HSE gives Rb<sub>2</sub>BaOs<sub>2</sub>O<sub>7</sub> (I4/mmm) a calculated band gap of 2.0 eV. HSE predicts that Ba<sub>3</sub>In<sub>2</sub>Ge<sub>2</sub> (C2/m) has a calculated band gap of 0.0 eV. r²SCAN+U+rVV10 predicts that LiMnInI4 (P21/m) has a calculated band gap of 2.9 eV. HSE gives δ-BiB<sub>3</sub>O<sub>6</sub> a calculated band gap of 5.4 eV. When BiB3O6 (C2) is measured, the band gap is 4.55 eV (single crystal). HSE predicts that LiCa<sub>2</sub>ReN<sub>4</sub> (P2<sub>1</sub>/m) has a calculated band gap of 2.7 eV. r²SCAN+rVV10 predicts that ZrSe<sub>2</sub>Br<sub>2</sub> (P-1) has a calculated band gap of 1.5 eV. r²SCAN+U gives FeV<sub>3</sub>O<sub>8</sub> (Cm) a calculated band gap of 0.9 eV. r²SCAN gives RbTaTeO<sub>6</sub> (P-31c) a calculated band gap of 3.0 eV.